| Crystal | Symmetry | System | experiment | Theory | Remark | Result |
|---|---|---|---|---|---|---|
| (11-20) ordered Ga<sub>0.4</sub>Al<sub>0.6</sub>As surface | Cm | film thickness 4.0 Å | - | SCAN | doubtful: it includes the strain energy of another functional's geometry | γ<sub>surf</sub> 0.65 J/m² |
| CaSiGe | R3m | - | - | PET-OMat-S (machine-learned potential) | - | E<sub>mix</sub> (ref. CaSi<sub>2</sub> and CaGe<sub>2</sub>, both R-3m) 13.88 meV/atom |
| (11-20) Sr<sub>2</sub>OS surface | R-3m | film thickness 4.0 Å | - | LDA | - | electron affinity (EA) 1.20 eV |
| (001) alpha-cristobalite silica surface | - | film thickness 8.8 Å | SiO2 (amorphous): ionisation energy = 9.4 eV | PBEsol | - | VBM depth below vacuum 8.12 eV |
| CuSnPF | P4/mmm | neutral vacant copper site, 32 atoms per supercell | - | PBE | - | average outward breathing displacement of the defect's nearest neighbours 0.059 Å; maximum host-atom displacement Δr<sub>max</sub> 0.188 Å |
| ordered SrHf<sub>0.5</sub>Zr<sub>0.5</sub>O<sub>3</sub> | Pmna | - | - | HSE06@PBE | - | calculated VBM–CBM gap 5.64 eV |
| Y2GaAlN4 | Cm | (010) surface, 3.5 Å film | - | HSE06@PBE | - | electron affinity (EA) 1.82 eV |
| Na<sub>2</sub>BaS<sub>2</sub> | P-3m1 | sulfur-site arsenic, 1 in every 12 substituted | - | r2SCAN | - | lattice constant a 4.581 Å; lattice parameter c 7.534 Å; mean distance between the dopant and its 7 nearest neighbours 3.100 Å; relative change in mean atomic volume 1.583 % |
| MnP-type nickel monosilicide | - | - | volume = 12.09 Å³/atom (diffraction) | PBEsol | - | average volume per atom 11.8 Å^3/atom |
| Ga<sub>2</sub>AlIn<sub>3</sub>N<sub>6</sub> | P31m | - | - | GFN1-xTB (tight binding) | - | transverse sound velocity v<sub>t</sub> of the polycrystalline aggregate 2.570 km s⁻¹; elastic Debye temperature θ<sub>D</sub> 347.7 K |
| anhydrite (calcium sulfate) | Cmcm | (100) surface, film thickness 10.5 Å | - | r2SCAN+D3(BJ)-ATM | - | electron affinity (EA) 1.31 eV |
| BiGeSbTe4 | R3m, No. 160 | - | BiGeSbTe4 (trigonal, R-3m): band gap = 0.2 eV | HSE06 | doubtful: the step to a band edge, which was taken from another method's bands, may not hold here | calculated VBM–CBM gap 0.35 eV |